DFT results

crystal	symmetry	system	theory	remark	result	experiment
NaSiB$_3$	R$\bar{3}$m, #166	-	DFT-r2SCAN	-	magnetic moment 0.00 μ_B/atom	-
Gd$_8$V$_7$O$_{24}$	P$\bar{1}$, #2	-	DFT-r2SCAN	-	largest atom-resolved magnetic moment 6.84 μB	-
Ti$_2$NbIn$_2$N$_2$	R3m, #160	-	DFT-r2SCAN	-	calculated density 7.36 g/cc; ΔE vs. competing phases 116 meV/atom; crystal binding energy relative to isolated atoms 5.36 eV per atom; electronic density of states at the Fermi level N(E$_F$) 0.38 per eV per atom	-
Ba2AgSb	Fm-3m	-	r²SCAN+rVV10	-	cell volume per atom 35.2 Å^3/atom	-
Sr$_2$Hf$_3$Zn$_7$	R$\bar{3}$m, #166	-	r²SCAN+rVV10	-	calculated density 7.26 g/cc; ΔE vs. competing phases 12 meV/atom; crystal binding energy relative to isolated atoms 3.23 eV per atom; electronic density of states at the Fermi level N(E$_F$) 0.50 per eV per atom	-
(230)-oriented Sc$_2$ZrGe$_3$ surface	Pnma, #62	-	DFT-r2SCAN	-	workfunction 4.17 eV	-
TlSi$_6$	R$\bar{3}$m, #166	no spin	r²SCAN+rVV10	-	cell volume per atom 21.7 Å^3/atom	-
GdBi$_3$O$_6$	P$\bar{4}$, #81	-	DFT-r2SCAN	-	cell volume per atom 18.0 Å^3/atom	-
CuAlSnS4	I-4	(100) surface	DFT-r2SCAN	-	γ$_{surf}$ 0.54 J m⁻²	-
CaPbV$_2$O$_8$	C2, #5	-	DFT-r2SCAN	-	magnetic moment 0.00 μ_B/atom	-
Li2Sr3Mg2Al2N6	Cm	-	DFT-r2SCAN	-	cell volume per atom 13.3 Å^3/atom	-
Ti$_2$GeSi$_3$	C2, #5	-	DFT-r2SCAN	−1.76 eV and −1.44 eV on other faces	ΔE_CO* (r2SCAN) -1.74 eV	-
NaTlAs$_4$O$_{12}$	C2/m, #12	-	r²SCAN+rVV10	-	cell volume per atom 11.0 Å^3/atom	-
TiO$_2$	Pbcn, #60	-	DFT-r2SCAN	-	K$_0$ 203 GPa	TiO2 (rutile, P42/mnm): bulk modulus 215 GPa
Rb$_{12}$Zn$_{17}$GeS$_{24}$	C2, #5	-	DFT-HSE06	-	computed band gap E$_g$ 2.90 eV	-
wolframite-type MgWO$_4$	-	-	r²SCANh	-	cell volume per atom 10.8 Å^3/atom	volume 10.98 Å³/atom (diffraction)